Simulation summary

Hg3Zn3Se4Te2 in P3m1, no. 156 was studied in B3LYP (remark: doubtful: the k-mesh, or the interpolation on it, may be too coarse), where its calculated band gap equals 0.39 eV. Within B3PW91, GdSF in P4/nmm, no. 129 is found to have a calculated band gap of 2.23 eV. Experimentally, it has a band gap of 2.53 eV (optical absorption edge). cubic CsCdCl3 in Pm-3m was studied in DFT-LDA (remark: doubtful: the result may owe much to the strain of another method's geometry), where its calculated band gap equals 1.41 eV. In experiments on CsCdCl3 (P63/mmc), the optical gap is 4.75 eV (optical absorption). Within HSE, Nb2PtCo3 in R-3m, no. 166 is found to have a calculated band gap of 0.00 eV. Ta3NbW2Ag2 in Pmm2 was studied in HSE12s, where its calculated band gap equals 0.00 eV. Within DD-r2SCANH, Sr2ZnO3 in P-3m1, no. 164 (using the Ca2ZnO3 cell parameters) is found to have a calculated band gap of 5.68 eV. Within vdW-DF2, Pd2TeSe3 in Pc, no. 7 ((010)-plane biaxial strain: +0.75%) is found to have a calculated band gap of 0.00 eV. MoN in Pm-3m, no. 221 was studied in GGA-PBEsol, where its calculated band gap equals 0.00 eV. In experiments on MoN (hexagonal, ordered, P63mc), the band gap is 0 eV (a metal, no gap). Within DD-r2SCANH, C4H11NO2 in P21/c, no. 14 (1.5 GPa) is found to have a calculated band gap of 9.22 eV. Li4HF3 in Pm-3m, no. 221 was studied in GW (G₀W₀@r2SCAN), where its calculated band gap equals 11.21 eV. Within r²SCAN, InAlAsSb in Pmc21, no. 26 (using the InAlPSb cell parameters) is found to have a calculated band gap of 0.77 eV. Ag3SbTe4 in C2/m, no. 12 was studied in r²SCAN, where its calculated band gap equals 0.00 eV.